First-principles data

rhombohedral AgInTe₂ (silver indium telluride) (space group R3m) by revTPSS -> enthalpy of formation -0.1 eV/atom [experimental value: AgInTe2 (I-42d): formation enthalpy -115 kJ/mol (at 298 K, by electromotive force measurements)]
Al5Ge3 (space group P1) by r²SCAN (remark: doubtful: it relaxed to a cell whose proportions differ from the given one's by over 8%) -> enthalpy of formation 0.1 eV/atom
rhombohedral Sc₂GeSnO₆ (space group R3) by SevenNet-0 (machine-learned potential) -> enthalpy of formation -2.4 eV/atom
rhombohedral BeCd₂Zn₂Te₅ (space group R3m) by PET-OMat-S (machine-learned potential) -> enthalpy of formation -0.4 eV/atom